Calculated properties

Crystal & Space group & System & Method & Remark & Result & experiment \\
\hline
NbSnS2Se2 & P-6m2 & at 0.5 GPa & r²SCAN+D3(BJ) & without LO-TO splitting & highest phonon wavenumber at q = 0 (without LO–TO splitting) 371 1/cm & - \\
BeAg₂SiTe₄ & I4̄2m, no. 121 & - & v2-sregTM & - & conduction-band effective mass 0.29 m_0 & - \\
YVO4 & I41/amd & -4.5% biaxial strain in the (001) plane & TM & - & elastic strain energy 49.83 meV/atom; mean in-plane stress σ$_∥$ (positive = tensile) -13.99 GPa & - \\
Sc2AuAl & P4/mmm & - & GGA-PBEsol & - & lowest ω$_{opt}$(Γ) (< 0 if imaginary) 98.35 1/cm & - \\
LiNbO3-type ZnTiO$_3$ & R3c, #161 & +1.6% [1$\bar{1}$00] uniaxial strain & GGA-PBEsol & - & elastic strain energy 1.708 meV/atom; tension-positive uniaxial stress 3.307 GPa & - \\
KHBr$_2$ & R$\bar{3}$m, #166 & [1$\bar{1}$00] axis strained by -3.6%, remaining dimensions unchanged & GGA-PBEsol & - & elastic strain energy 1.627 meV/atom; tension-positive uniaxial stress -0.405 GPa & - \\
RuNO$_2$F$_6$ & Cmmm, #65 & - & r²SCAN+rVV10 & doubtful & directionally averaged hole effective mass (harmonic mean) 5.259 m_0 & - \\
Sb2Se3S & Cm & - & HSE06+D3(BJ) & - & conduction-band effective mass 0.22 m_0 & - \\
Au$_2$Ni$_4$In$_2$BC & I4/mmm, #139 & - & optB88-vdW & - & DOS near E$_F$ (about ±0.2 eV) 0.421 states/eV per atom & - \\
CaHfCu$_2$ & P4/mmm, #123 & - & HSE & without LO-TO splitting & highest phonon wavenumber at q = 0 (without LO–TO splitting) 195 1/cm & - \\
Mg2SiO4 & I-42d & - & r²SCAN+D3(BJ)-ATM & - & volume 10.9 Å3/atom & Mg2SiO4 (Pnma): volume 10.34 Å³/atom (diffraction) \\
MAX-phase Mo$_2$GaC & - & - & PET-OMat-S (machine-learned potential) & - & E$_{form}$ -0.16 eV/atom & - \\
TiV2C2 & Immm & - & r²SCAN & - & resistivity ρ at 300 K 17.0 μΩ-cm & - \\
Ca$_6$Se$_3$TeS$_2$ & C2/m, #12 & - & r²SCAN & - & average distance from Te to its 6 nearest neighbors 3.068 Å; average distance from S to its 6 nearest neighbors 2.913 Å & - \\
Ca$_2$La$_2$O$_2$S$_3$ & C2/m, #12 & - & GGA-PBEsol & doubtful: it relaxed to a cell whose proportions differ from the given one's by over 8% & lowest ω$_{opt}$(Γ) (< 0 if imaginary) 83.86 1/cm; mean electronic dielectric constant ε$_∞$ 5.009; zero-frequency electronic refractive index (directional average) 2.238 & - \\
K5AgO2S & P4/mmm & on the lattice of K5AuO2S & r²SCAN & - & computed direct band gap 2.045 eV & - \\
InGa$_3$P$_3$Bi & R3m, #160 & - & rMGGAC & - & DOS near E$_F$ (about ±0.2 eV) 0.021 states/eV per atom & - \\
NiCuAl & Imma & - & MACE-MPA-0 (machine-learned potential) & - & bulk modulus B 122 GPa & - \\
LaYPdCu & Amm2, #38 & - & GGA-PBEsol & - & lowest ω$_{opt}$(Γ) (< 0 if imaginary) 79.89 1/cm; EPC constant λ 0.488; electron mean free path at 300 K 3.908 nm & - \\
V5MoSi2 & P-4m2 & - & OFR2 & doubtful: it includes the strain energy of another functional's geometry & E$_{form}$ -0.48 eV/atom & - \\
BaSrSTe & R3m, #160 & - & DD-PBE0 & - & computed direct band gap 3.303 eV & - \\
NaGaP$_2$Se$_3$S$_3$ & P1, #1 & - & rVV10 & - & directionally averaged hole effective mass (harmonic mean) 1.128 m_0; Hill-averaged shear modulus G$_H$ 13.62 GPa; Young's modulus (Voigt–Reuss–Hill average) 34.84 GPa; Poisson's ratio ν$_H$ in the Hill approximation 0.279 & - \\
Ta$_2$NbAu & P4/mmm, #123 & - & TM & - & DOS near E$_F$ (about ±0.2 eV) 0.896 states/eV per atom; mean Fermi velocity ⟨v$_F$⟩ 3.708 10⁵ m/s & - \\
Cd$_2$MgZn$_3$S$_2$Se$_4$ & P1, #1 & - & HSE & - & computed band gap 2.38 eV & - \\